First-principles data

Within HSE, Ba2SrIr2O9 (P63/mmc) is found to have a calculated minimum direct energy gap of 2.23 eV, a ρ_calc of 7.42 g/cm^3 and a ΔE vs. competing phases of 14 meV/atom.
Within r²SCAN, a SnMg2GeP4(110) slab (I-4) is found to have a specific surface energy of 0.81 J/m².
CuTlCs2O2 (C2/c) was studied in r2SCAN+U, where its enthalpy of formation equals -1.09 eV atom⁻¹.
Ta2Ti2ZnCu2O12 (Pnn2) was studied in r2SCAN+U, where its ρ_calc equals 6.74 g/cm^3 and its ΔE vs. competing phases equals 26 meV/atom.
V2O3F (P4/m) was studied in r2SCAN+U, where its maximum atomic magnetic moment μ_max equals 1.45 μ_B, its J_s equals 0.46 T and its energy advantage of parallel spin alignment over the best alternative arrangement equals 7 meV per magnetic atom.
Within optB86b-vdW, Pb3As2 (R-3m) is found to have a ρ_calc of 8.82 g/cm^3, a ΔE vs. competing phases of -15 meV/atom and a DOS at E_F of 0.20 per eV per atom.
Within r2SCAN+U, Ba3BiFeTi3O12 (R3m) is found to have a maximum atomic magnetic moment μ_max of 3.90 μ_B, a J_s of 0.00 T and an energy advantage of parallel spin alignment over the best alternative arrangement of -4 meV per magnetic atom.
Within r²SCAN, FeMn3 (Pm-3n) is found to have a cell volume per atom of 13.2 Å³ per atom.
Within r²SCAN, P2O5 (P4_12_12) is found to have a ρ_calc of 3.38 g/cm^3, a ΔE vs. competing phases of 28 meV/atom and a cohesive energy of the solid of 5.06 eV atom⁻¹. As measured, P4O10 (phase not stated) has a density of 2300 kg/m³, or 2.3 g/cm³ (298 K) and a cohesive energy of 1612.8 kcal/mol (crystalline, atomization enthalpy at 298 K, thermochemical enthalpies).
PaGe (Fm-3m) was studied in GGA-PBEsol, where its cell volume per atom equals 24.1 Å³ per atom.
AlAsO4 (Cmmm) was studied in r2SCAN, at 300 K with vibrations, where its equilibrium volume at 300 K (r2SCAN + phonons) equals 9.05 Å³ per atom. Experimentally, AlAsO4 (P3121) has a volume of 13.61 Å³/atom (173 K, diffraction).
Within HSE, Ca3Al2Sb4 (I-42d) is found to have a cell volume per atom of 28.7 Å³ per atom.
Within GGA-PBEsol, Tc2Yb (P6_3/mmc) is found to have a bulk elastic modulus of 178 GPa.
MgK6Cl8 (P6_3/mmc) was studied in DD-RSH-CAM, where its calculated energy by which the lowest direct gap exceeds the band gap with the DD-RSH-CAM functional equals 0.02 eV.
Within r2SCAN+rVV10, WGaSe3 (P3) is found to have a ρ_calc of 7.09 g/cm^3.
PtGeS (Pca2_1) was studied in r2SCAN+rVV10, where its calculated minimum direct energy gap equals 1.65 eV.
The (10-10) surface of 2H-SiC (P63mc) was studied in r2SCAN+rVV10, where its specific surface energy equals 2.83 J/m². Measurements on SiC (hexagonal, P63mc) find a mean surface energy of 3 J/m².
Cd2SbAs3 (C2) was studied in r2SCAN+rVV10, where its rigidity modulus equals 21 GPa and its E-modulus equals 53 GPa.
AgMgP (F-43m) was studied in HSEsol, where its cell volume per atom equals 18.5 Å³ per atom.
RuO2 (I4/m) was studied in r2SCAN+rVV10, where its degree of current spin polarization (negative when minority-spin dominated) equals 0.00 %, its root-mean-square band velocity at E_F equals 1.19 10⁵ m/s, its smallest principal value of the plasma frequency tensor equals 0.76 eV, its ρ_0λ equals 53.6 10⁻¹⁶ Ω m², its ρλ figure of merit along the optimum axis equals 30.7 10⁻¹⁶ Ω m² and its highest ρλ among the transport axes equals 85.3 10⁻¹⁶ Ω m².
TlCuZnI4 (I222) was studied in r²SCAN, where its bulk elastic modulus equals 14 GPa.
Within r2SCAN+rVV10, TaAu3Se4 (P-43m) is found to have an enthalpy of formation of -0.29 eV atom⁻¹.
Zn3CaO4 (Pmn2_1) was studied in r2SCAN, at 0 K, by one route, where its P_s equals 59.8 μC/cm².
AuYO2 (P2/c) (wavelength: 193) was studied in HSE06 with independent particles, at long wavelengths, where its zero-frequency refractive index n(0) from HSE06 bands in the IPA equals 2.28 and its zero-frequency IPA birefringence from the HSE06 band structure equals 0.335.